{"formula": "Ge2 N4 Si1", "sg": "Fd-3m", "case": "(111) plane strained biaxially by +2%", "xc": "r2SCAN", "remark": "without LO-TO splitting", "highest zone-center phonon frequency [cm-1]": 840}
{"formula": "B1 Mg3 N3", "sg": "P4/mmm", "xc": "PBEsol", "remark": "without LO-TO splitting", "highest zone-center phonon frequency [cm-1]": 1744}
{"formula": "Al6 Ga1 P7", "sg": "R3m", "xc": "PBEsol", "mean electron effective mass [m_e]": 0.33}
{"formula": "cubic diamond (C)", "case": "(110) plane strained biaxially by -1.2%", "xc": "PBEsol", "energy relative to the unstrained cell [meV/atom]": 6.962, "mean in-plane stress, positive in tension [GPa]": -15.77}
{"formula": "Au1 O2 Rh1", "sg": "P63/mmc", "xc": "SevenNet-l3i5 (machine-learned potential)", "lowest optical phonon at the zone centre (negative if imaginary) [cm⁻¹]": 45.05}
{"formula": "Al2 O4 Sr1", "sg": "Fd-3m", "xc": "rigid-ion Morse (force field)", "shear modulus (Hill average) [GPa]": 11.63, "Young's modulus (Hill average) [GPa]": 34.08, "elastic constant C11 [GPa]": 162.2, "elastic constant C12 [GPa]": 161.4, "elastic constant C44 [GPa]": 36.89, "Poisson's ratio (Hill average)": 0.465}
{"formula": "TaIrGe", "sg": "F-43m", "xc": "SevenNet-l3i5 (machine-learned potential)", "lowest optical phonon at the zone centre (negative if imaginary) [cm⁻¹]": 148.8}
{"formula": "Hf1 Mo1 Ni1 Ti1", "sg": "P4mm", "xc": "TM", "volume [Å³/atom]": 16}
{"formula": "As1 La1 N1 Zn1", "sg": "R3m", "xc": "SOGGA", "volume [Å³/atom]": 20}
{"formula": "CaNiSi2", "sg": "C2/m", "xc": "MACE-MPA-0 (machine-learned potential)", "volume [Å³/atom]": 17}
{"formula": "Mn1 Te1", "sg": "F-43m", "xc": "HSE06", "highest zone-centre vibration of the computed cell [cm⁻¹]": 189.2, "largest spin moment on one atom [μB]": 4.716, "measured": "Mn1 Te1 (P63/mmc): ordered moment 4.35 μB (single crystal, for Mn, single-crystal neutron diffraction at 90 K)"}
{"formula": "N2 W1", "sg": "P-6m2", "case": "(10-10) plane strained biaxially by +1.2%", "xc": "TASK", "calculated smallest direct gap [eV]": 1.479}